Computed values

Al1 In1 La2 O6 (R$\bar{3}$, #148) by HSE06 → calculated smallest direct gap 6.064 eV
Be1 Te2 Zn1 (Pmn2$_{1}$, #31) by r²SCAN0 → calculated smallest direct gap 3.537 eV
Br2 Cd1 Cl2 Na2 (I4/mmm, #139) by LDA → calculated smallest direct gap 2.441 eV
As2 Ba1 Sb1 (C2/m, #12) by HSE06 → calculated smallest direct gap 1.194 eV
Cd3 Mg2 Se3 Te3 Zn1 (Cm, #8) by rSCAN → calculated smallest direct gap 1.113 eV
Sr2Mg3O5 (Immm) by PBEsol → calculated smallest direct gap 1.859 eV
Hf2ZrSSe5 (P3m1), on the lattice of Hf2TiSSe5 by r²SCAN+D3(BJ) → calculated smallest direct gap 1.340 eV
Bi4 Ca1 K2 Rb2 Sr3 (Fmm2, #42) by DD-r²SCANH → calculated smallest direct gap 1.843 eV
Ca2LaTaO6 (C2/m) by HSE06 → calculated smallest direct gap 4.830 eV
Be1 Pb2 Sn3 Te6 (C2/m, #12) by HSE12s+SOC (remark: doubtful: the gap is so narrow that the bands may be crossed or inverted) → calculated smallest direct gap 0.258 eV
Ag3 Na3 Sb2 (R$\bar{3}$m, #166) by PBEsol+D3(BJ) → calculated smallest direct gap 0.504 eV
Ag1 In1 Mg2 Se4 (I$\bar{4}$2m, #121), under 4 GPa pressure by HSE06 → calculated smallest direct gap 2.403 eV
Fe1 Ge1 Ru1 Ti1 (F$\bar{4}$3m, #216) by WC (remark: doubtful: the gap is so narrow that the bands may be crossed or inverted) → calculated smallest direct gap 0.142 eV
CaHgC4N4S4 (I-4) by DD-RSH-CAM → calculated smallest direct gap 4.891 eV
La2 Mg1 O6 Ti1 (R$\bar{3}$, #148) by PBEsol+U → calculated smallest direct gap 3.766 eV
2H delafossite silver aluminate by PBEsol → calculated smallest direct gap 2.615 eV
Cs1 H6 In1 Ru1 (P312, #149) by HSE06 → calculated smallest direct gap 3.358 eV, Hill-averaged shear modulus G$_{H}$ 13.29 GPa, aggregate Young's modulus Y (VRH) 35.88 GPa, elastic stiffness constant C$_{11}$ 94.48 GPa, elastic stiffness constant C$_{12}$ 47.03 GPa, elastic stiffness constant C$_{13}$ 10.56 GPa
Mg5 O2 Te3 (I$\bar{4}$m2, #119) by r²SCAN+D4 → calculated smallest direct gap 2.057 eV
Ca2 K1 O5 Ta1 (Immm, #71) by LDA → calculated smallest direct gap 3.213 eV
Ba2 S1 Se1 Te2 (P1, #1), (001) biaxial strain, ε = +2.4% by HSE06 → calculated smallest direct gap 1.585 eV, strain energy per atom 6.148 meV/atom, half-trace of the in-plane stress tensor (compression negative) 1.072 GPa
F6 Hg1 Li2 Mg1 (R3, #146), +2% [0001] uniaxial strain by M06-2X → calculated smallest direct gap 8.658 eV
Na1 Nb1 Se4 Tl2 (I$\bar{4}$2m, #121) by DD-RSH-CAM → calculated smallest direct gap 2.663 eV
Cd2 Hg1 Mg2 Se1 Te4 (Cm, #8), (010) biaxial strain, ε = -2% by SCAN+rVV10 → calculated smallest direct gap 1.035 eV
α-PbO (P4/nmm), +3% uniaxial strain along [001] by HSE06 → calculated smallest direct gap 3.148 eV [experiment: unstrained PbO (P4/nmm): smallest direct gap 2.84 eV (300 K, optical absorption)]